* monoclinic Hf2TaS5Se (Cm), biaxially strained by +3% in the (001) plane: PBE D(E) averaged from about 0.2 eV below to about 0.2 eV above E_F 0.312 states/eV per atom
* In6AlN7 (C2/m): PBE volume 12.4 Å³ per atom
* zinc blende SiGe: PBE (remark: without LO-TO splitting) highest phonon wavenumber at q = 0 (without LO–TO splitting) 401 1/cm [experiment: Si0.5Ge0.5 (diamond-type random alloy, Fd-3m): highest zone-centre phonon = 490 cm⁻¹ (film, 300 K, Raman scattering)]
* trigonal GeSi3C3Sn (P3m1): GFN1-xTB (tight binding) volume 14.3 Å³ per atom
* cubic zinc oxide (F-43m): PBEsol calculated density 5.705 g cm⁻³, mean NN distance 1.974 Å, cell parameter a 4.559 Å, O-site bond length averaged over the 4 nearest neighbours 1.974 Å [experiment: a = 4.47 Å (zinc-blende); ZnO (P63mc): density = 5.67 g/cm³ (298 K)]
* orthorhombic Ni2AlAs (Pmn2_1): LDA ΔH_f -0.47 eV/atom
* monoclinic TiV2TaO8 (Pm): PBE ΔH_f -2.61 eV/atom
* rhombohedral YSc2In2N5 (R3m): PBE direction-averaged hole mass m_h (harmonic mean) 0.425 m₀
* hexagonal Mn6InSb (P-6m2), treated as non-magnetic: PBE D(E) averaged from about 0.2 eV below to about 0.2 eV above E_F 2.534 states/eV per atom, energy relative to the FM-initialized state 263.9 meV per Mn atom
* orthorhombic CoAg2Cu (Pmm2), pressure: 9 GPa: PBEsol D(E) averaged from about 0.2 eV below to about 0.2 eV above E_F 0.900 states/eV per atom, spin polarisation near the Fermi level -65.53 %, largest on-site spin moment 1.546 Bohr magnetons
* CsCl-type ruthenium aluminide, uniaxially strained by +1.2% along [001]: PBE calculated density 7.814 g cm⁻³, mean NN distance 2.605 Å, distance from ruthenium to the closest atom in its first coordination shell 2.605 Å, maximum distance from Ru to its first-shell neighbors 2.605 Å, mean transverse strain ε_trans -0.372 % [experiment: unstrained RuAl (CsCl type (B2), Pm-3m): density = 7.87 g/cm³ (theoretical density)]
* tetragonal W3MoO12 (P4), uniaxially strained by -2% along [001]: SevenNet-0 (machine-learned potential) E(ε) − E(0) 3.727 meV per atom, applied uniaxial stress (σ > 0 for tension) -4.410 GPa
* rhombohedral CdScInO4 (R3m): PBEsol calculated smallest direct gap 1.157 eV
* monoclinic Pt2PdNiSi4 (Pm), biaxially strained by -1% in the (010) plane: LDA maximum distance from Pt to its first-shell neighbors 2.835 Å, strain perpendicular to the (010) plane 1.139 %
* TaWS3Se, freestanding sheet, +1% in-plane uniaxial strain perpendicular to the shortest lattice vector: PBEsol cell parameter a 3.254 Å, lattice parameter b 5.715 Å, mean NN distance 2.440 Å, thickness d from the bottommost to the topmost atom 3.257 Å, distance from tungsten to the closest atom in its first coordination shell 2.413 Å, maximum distance from W to its first-shell neighbors 2.551 Å
* monoclinic YLuO3 (P2_1/m): LDA direction-averaged hole mass m_h (harmonic mean) 0.900 m₀
* orthorhombic YScAlN3 (Imm2): PBE (remark: doubtful: it includes the strain energy of another functional's geometry) ΔH_f -1.47 eV/atom
* monoclinic InAl2N3 (Cc), biaxially strained by +0.75% in the (010) plane: PBEsol volume 12.0 Å³ per atom
* monoclinic indium oxide (C2/m): PBE (remark: doubtful) calculated VBM–CBM gap 0.74 eV [experiment: In2O3 (bixbyite, Ia-3): band gap = 2.7 eV (indirect, from optical absorption, approximate)]
* monoclinic HfPdS4 (P2/m): rVV10 volume 20.9 Å³ per atom
* orthorhombic Mn2SeTe (C222), uniaxially strained by +2% along [001]: PBEsol largest on-site spin moment 3.868 Bohr magnetons, E(ε) − E(0) 0.626 meV per atom, applied uniaxial stress (σ > 0 for tension) 0.402 GPa
* tetragonal Pt2NCl (P-4m2), biaxially strained by +1.6% in the (001) plane: LAK volume 16.8 Å³ per atom
* tetragonal Ni2NCl (P-4m2): PET-OMAD-S (machine-learned potential) softest optical mode frequency at q = 0 (negative if unstable) 131.9 1/cm
* ZrCoAs (F-43m): HSEsol calculated smallest direct gap 2.650 eV